Simulation summary

[PET-OMat-S (machine-learned potential)] CuAl2-type NiTa₂: mean atomic volume = 15.6 A^3/atom [observed: volume = 15.55 Å³/atom (diffraction)]
[PBEsol] gamma-Si₃N₄ (No. 227): mean atomic volume = 8.3 A^3/atom [observed: Si3N4 (P63/m): volume = 10.40 Å³/atom (295 K, diffraction)]
[MACE-MPA-0+D3(BJ) (machine-learned potential)] W₄S₅Se₃ (No. 8): mean atomic volume = 18.5 A^3/atom
[PET-OMAD-S+D3(BJ) (machine-learned potential)] MoSTe (No. 8): mean atomic volume = 19.8 A^3/atom
[PET-MAD-S 1.6+D3(BJ) (machine-learned potential)] CsSb₂S₄ (No. 2) (remark: doubtful: it relaxed to a cell whose proportions differ from the given one's by over 8%): mean atomic volume = 28.3 A^3/atom
[MACE-MPA-0 (machine-learned potential)] SnSi2O6 (C2): mean atomic volume = 14.9 A^3/atom
[PET-OMAD-S (machine-learned potential)] RuYMg (No. 63) (remark: doubtful: it relaxed to a cell whose proportions differ from the given one's by over 8%): mean atomic volume = 19.4 A^3/atom
[PET-MAD-S 1.6 (machine-learned potential)] AlGaF6 (R-3): mean atomic volume = 11.0 A^3/atom
[MACE-MPA-0 (machine-learned potential)] InAlSc₂N₄ (No. 8): mean atomic volume = 11.1 A^3/atom
[PET-OMat-S+D3(BJ) (machine-learned potential)] Sn₂TeSSe₂ (No. 10): mean atomic volume = 26.1 A^3/atom
[PBEsol] GeZrO4 (Cmmm): mean atomic volume = 11.1 A^3/atom [observed: GeZrO4 (I41/a): volume = 10.41 Å³/atom (diffraction)]
[SevenNet-0 (machine-learned potential)] GaIn₂ScO₆ (No. 146): mean atomic volume = 12.1 A^3/atom
[PBEsol] zinc-blende GaP (No. 216): mean atomic volume = 20.1 A^3/atom [observed: volume = 20.24 Å³/atom (diffraction)]
[r²SCAN] Zn₄MgTe₅ (No. 160): mean atomic volume = 29.6 A^3/atom
[Stillinger-Weber (force field)] Hg₂CdS₃ (No. 156): mean atomic volume = 25.0 A^3/atom
[PBE+D3(BJ)] ReMo3S5Se3 (Pm): mean atomic volume = 18.1 A^3/atom
[PBEsol] Pt₃Se₄Te₂ (No. 12) (remark: doubtful: it relaxed to a cell whose proportions differ from the given one's by over 8%): mean atomic volume = 21.9 A^3/atom
[r²SCAN] Ge₂N₂O (No. 36): mean atomic volume = 13.9 A^3/atom [observed: volume = 13.68 Å³/atom (diffraction)]
[SevenNet-l3i5+D3(BJ) (machine-learned potential)] cubic HgTe (No. 216): mean atomic volume = 35.2 A^3/atom [observed: volume = 34.01 Å³/atom (diffraction)]
[r²SCAN] Ge₃Si₃N₈ (No. 6): mean atomic volume = 11.4 A^3/atom
[PBEsol] Ta₂HfC₃ (No. 164): mean atomic volume = 11.3 A^3/atom
[PET-MAD-S 1.6 (machine-learned potential)] Ag₃Cd₂Mg (No. 164): mean atomic volume = 18.5 A^3/atom
[r²SCAN] Al₂In₂S₅O (No. 5): mean atomic volume = 17.9 A^3/atom
[PBEsol+D3(BJ)] AlIn2GaP4 (P-42m): mean atomic volume = 22.2 A^3/atom
[PBEsol] Nb₂TiN₃ (No. 63): mean atomic volume = 10.1 A^3/atom
[PET-MAD-S 1.6+D3(BJ) (machine-learned potential)] In5GaP6 (P31m): mean atomic volume = 24.4 A^3/atom
[LDA] AlN (No. 216): mean atomic volume = 10.3 A^3/atom [observed: AlN (P63mc): volume = 10.43 Å³/atom (diffraction)]
[r²SCAN] rock-salt CsH: mean atomic volume = 32.5 A^3/atom [observed: volume = 32.40 Å³/atom (diffraction)]
[PET-OMat-S (machine-learned potential)] In3Al3P3SbAs2 (P31m): mean atomic volume = 25.9 A^3/atom
[PBE] Mg₃SbAs (No. 12): mean atomic volume = 24.2 A^3/atom
[PBEsol] InAg₂N₂I (No. 119): mean atomic volume = 17.2 A^3/atom
[PBE] MnCuIn4 (I422) (remark: not the ground state): mean atomic volume = 20.6 A^3/atom